Computed values

Within r2SCAN, a sheet of PbSe is found to have an ionization potential of 4.63 eV.
Within PBEsol+D3(BJ), a fluorite CdF2(111) slab (space group Fm-3m, cubic) (t_film = 9.5 Å) is found to have an ionization potential of 8.33 eV. In the lab, CdF2 (Fm-3m) shows an ionisation energy of 11.7 eV (photoemission threshold, Ar-sputtered and annealed surface, UPS).
The (001) surface plane of moganite (SiO2) (t_film = 10.3 Å) was studied in r2SCAN, where its ionization potential equals 6.99 eV. Experiment gives SiO2 (amorphous) an ionisation energy of 9.4 eV.
a PtGeO3(010) slab (space group Cc, monoclinic) (t_film = 11.7 Å) was studied in r2SCAN, where its ionization potential equals 5.98 eV.
a GaAlNP(11-20) slab (space group P3m1, trigonal) (t_film = 5.2 Å) was studied in LDA, where its ionization potential equals 5.54 eV.
Within LDA, a zinc blende GaSb(110) slab (t_film = 12.8 Å) is found to have an ionization potential of 4.65 eV. Experiment gives the (110) surface of GaSb (F-43m) an ionisation energy of 4.91 eV ((110) face).
The (110) surface of 3C-SiC (space group F-43m) (4.6 Å film, hydrogen-capped) was studied in PBEsol, where its ionization potential equals 5.23 eV.
Within r2SCAN+D3(BJ)-ATM, a two-dimensional (2D) nanosheet of CdI2-type H2ZnO2 (4L) is found to have an ionization potential of 3.96 eV.